Task: estimate the r2SCAN result for Pd5Li2Sb [I4/mmm].
Answer: atomic volume 14.6 Å³/atom

Q: What does PBEsol give for orthorhombic Ni2PtCo2Mn3 [#42] (under biaxial strain of +2.4% in the (001) plane) (remark: doubtful)?
A: The atomic volume is 11.7 Å³/atom.

Q: What does PBEsol give for hexagonal BiAlBa6Sb [#174]?
A: The atomic volume is 41.2 Å³/atom.

Task: estimate the r2SCAN result for tetragonal InZn2Gd2 [#127].
Answer: atomic volume 23.0 Å³/atom

Q: What does PBEsol give for orthorhombic Al7N3As3Sb [#44]?
A: The atomic volume is 17.1 Å³/atom.

Experiment gives VRh3 (Pm-3m) a volume of 13.55 Å³/atom (diffraction).
Q: What does PET-MAD-S 1.6 (machine-learned potential) give for VRh3 [Pm-3m]?
A: The atomic volume is 13.4 Å³/atom.

Task: estimate the PET-OMAD-S (machine-learned potential) result for orthorhombic Li4Pd [#71].
Answer: atomic volume 15.7 Å³/atom

Task: estimate the MACE-MPA-0 (machine-learned potential) result for Ru3Co5 [Pmm2].
Answer: atomic volume 11.9 Å³/atom

Q: What does LDA give for NbZrSTe3 [P3m1]?
A: The atomic volume is 23.9 Å³/atom.

Task: estimate the r2SCAN result for tetragonal Pd2NpSi2 [#139] (remark: not the ground state).
Answer: atomic volume 17.3 Å³/atom

Task: estimate the PBEsol result for tetragonal InCoTiZr [#99].
Answer: atomic volume 17.0 Å³/atom

Q: What does PBEsol give for trigonal VMnCsCl6 [#149]?
A: The atomic volume is 29.7 Å³/atom.

Task: estimate the MS-PBEl result for tetragonal Ga6IrCa [#123].
Answer: atomic volume 18.8 Å³/atom

Q: What does PBEsol give for monoclinic AuNaCaGeS4 [#5]?
A: The atomic volume is 22.9 Å³/atom.

Q: What does r2SCAN give for orthorhombic Co4Zr3Ge2Si2 [#71]?
A: The atomic volume is 14.3 Å³/atom.

Task: estimate the r2SCAN+D3(BJ) result for ZrSc2Pt3Zn3 [Amm2].
Answer: atomic volume 17.0 Å³/atom

Experimentally, unstrained TiB2 (P6/mmm) has a volume of 8.55 Å³/atom (diffraction).
Q: What does PET-OMat-S (machine-learned potential) give for AlB2-type TiB2 (uniaxial strain ε = +1.2% along [11-20])?
A: The atomic volume is 8.6 Å³/atom.

Task: estimate the r2SCAN+rVV10 result for H2Ca2O3 [P-3m1] (-1.6% uniaxial strain along [11-20]).
Answer: atomic volume 11.6 Å³/atom

Task: estimate the r2SCAN result for rhombohedral BiAu2AgBa4 [#160] (R3m-type order, 25% pairs of dissimilar atoms).
Answer: atomic volume 35.1 Å³/atom

Measurements on unstrained Nb3Ge (Pm-3n) find a volume of 17.25 Å³/atom (diffraction).
Q: What does PBEsol give for A15 Nb3Ge (under biaxial strain of -0.5% in the (111) plane)?
A: The atomic volume is 16.5 Å³/atom.

Task: estimate the r2SCAN result for tetragonal PdSrTe [#109].
Answer: atomic volume 27.3 Å³/atom

Q: What does PBEsol give for tetragonal Cu3Pd2Ni2Mn [#99]?
A: The atomic volume is 12.1 Å³/atom.

Q: What does PBEsol give for monoclinic Mo4ZrHfO16 [#5] (pressure: 5 GPa)?
A: The atomic volume is 12.2 Å³/atom.

Q: What does r2SCAN give for monoclinic Pt3CuAu2La2 [#8]?
A: The atomic volume is 20.5 Å³/atom.

Q: What does PET-OMat-S (machine-learned potential) give for monoclinic Y3ScGeBiSe2 [#6]?
A: The atomic volume is 25.7 Å³/atom.

Task: estimate the HSE06 result for trigonal Sc3Sb2Te [#164].
Answer: atomic volume 25.2 Å³/atom

Q: What does PBEsol give for Pt5InGe [P4/mmm]?
A: The atomic volume is 16.1 Å³/atom.

Q: What does LDA give for cubic AlPtMnNb [#216]?
A: The atomic volume is 14.1 Å³/atom.

In the lab, Ta2Cd2O7 (Fd-3m) shows a volume of 12.71 Å³/atom (diffraction).
Task: estimate the SG4 result for monoclinic Ta2Cd2O7 [#12].
Answer: atomic volume 15.6 Å³/atom

Task: estimate the PBEsol result for Pb2ScBiO6 [Fm-3m].
Answer: atomic volume 14.1 Å³/atom

Task: estimate the BEEF-vdW result for murdochite-type MnMg6O8 (uniaxial strain ε = +0.5% along [001]).
Answer: atomic volume 10.2 Å³/atom

Task: estimate the r2SCAN+D3(BJ) result for monoclinic SbSc3Se6 [#11].
Answer: atomic volume 23.6 Å³/atom